First-principles data

LDA predicts that KSbS2 (space group R-3m, rhombohedral) has a lowest optical phonon at the zone centre (negative if imaginary) of 68.56 cm⁻¹.
PBE+D3(BJ) gives Mo3WS8 (space group Pmm2, orthorhombic) a lowest optical phonon at the zone centre (negative if imaginary) of 34.05 cm⁻¹.
MACE-MPA-0 (machine-learned potential) gives cubic HgCsCl3 (uniaxial strain ∥ [110]: +1.5%) a lowest optical phonon at the zone centre (negative if imaginary) of 33.45 cm⁻¹.
PBEsol predicts that ZrHfO4 (space group P-4m2, tetragonal) (under biaxial strain of -2% in the (001) plane) has a lowest optical phonon at the zone centre (negative if imaginary) of 125.3 cm⁻¹ and a mean electronic relative permittivity of 5.356.
SevenNet-l3i5 (machine-learned potential) predicts that ZrAl2SrO6 (space group P4/mmm, tetragonal) has a lowest optical phonon at the zone centre (negative if imaginary) of -225.2 cm⁻¹.
PET-OMat-S (machine-learned potential) gives MoFeCdAl9 (space group P-6m2) a lowest optical phonon at the zone centre (negative if imaginary) of -70.41 cm⁻¹.
PBE gives Zn2SSe (space group P-4m2) (+1% biaxial strain in the (001) plane) a lowest optical phonon at the zone centre (negative if imaginary) of 82.45 cm⁻¹.
PBE predicts that TaLuO4 (space group P-4m2, tetragonal) has a lowest optical phonon at the zone centre (negative if imaginary) of -159.1 cm⁻¹ and a mean electronic relative permittivity of 5.721. Experimentally, TaLuO4 (M'-type fergusonite, P2/a, P2/c) has an electronic permittivity of 4.18 (ceramic, 300 K, infrared reflectivity fit).
PET-OMAD-S (machine-learned potential) gives a sheet of TaSe2 a lowest optical phonon at the zone centre (negative if imaginary) of 152.0 cm⁻¹.
PBE predicts that CuCdS2 (space group P-4m2) has a lowest optical phonon at the zone centre (negative if imaginary) of 71.18 cm⁻¹.
SevenNet-l3i5+D3(BJ) (machine-learned potential) predicts that Ga4TeSe3 (space group P3m1, trigonal) (uniaxial ε_[11-20] = +2.4%, ε⊥ = 0) has a lowest optical phonon at the zone centre (negative if imaginary) of 14.52 cm⁻¹.
PBE+D3(BJ) predicts that CdMgSTe (space group P3m1, trigonal) has a lowest optical phonon at the zone centre (negative if imaginary) of 39.86 cm⁻¹.
PBEsol predicts that CrScH2 (space group Pmmm, orthorhombic) (uniaxial strain ∥ [001]: +1%) has a lowest optical phonon at the zone centre (negative if imaginary) of 165.7 cm⁻¹.
MACE-MPA-0 (machine-learned potential) gives ZrSrO3 (space group I4/mcm, tetragonal) (lattice fixed to that of SrTiO3) a lowest optical phonon at the zone centre (negative if imaginary) of -149.4 cm⁻¹.
PBEsol gives Ga2InLuO6 (space group P-3m1, trigonal) a lowest optical phonon at the zone centre (negative if imaginary) of 77.92 cm⁻¹.
PET-OMat-S (machine-learned potential) gives MnTa2W2Cr (space group C2/m) a lowest optical phonon at the zone centre (negative if imaginary) of 98.43 cm⁻¹.
LDA predicts that SiGe (space group Pmma, orthorhombic) has a lowest optical phonon at the zone centre (negative if imaginary) of 98.74 cm⁻¹.
PBEsol gives Sr2KAsCl2 (space group P-6m2, hexagonal) a lowest optical phonon at the zone centre (negative if imaginary) of 44.55 cm⁻¹.
CHGNet 0.3.0+D3(BJ) (machine-learned potential) gives BiSbTe3 (space group R3m) (-2.25% biaxial strain in the (0001) plane) a lowest optical phonon at the zone centre (negative if imaginary) of 19.44 cm⁻¹.
PBEsol predicts that ScB2N3 (space group P3m1, trigonal) has a lowest optical phonon at the zone centre (negative if imaginary) of -127.8 cm⁻¹.
PBEsol predicts that Li4NH (space group I41/a, tetragonal) has a lowest optical phonon at the zone centre (negative if imaginary) of 174.2 cm⁻¹, a mean electronic relative permittivity of 5.323, a long-wavelength refractive index (mean over directions) of 2.307 and a birefringence (extraordinary less ordinary index) of -0.142.
PBEsol predicts that Mo2NbTa (space group P2/m, monoclinic) has a lowest optical phonon at the zone centre (negative if imaginary) of 148.8 cm⁻¹.
LDA predicts that a sheet of GeO has a lowest optical phonon at the zone centre (negative if imaginary) of 128.3 cm⁻¹.
PBEsol predicts that AlGa2As3 (space group Imm2, orthorhombic) (under biaxial strain of +4.5% in the (001) plane) has a lowest optical phonon at the zone centre (negative if imaginary) of 77.53 cm⁻¹.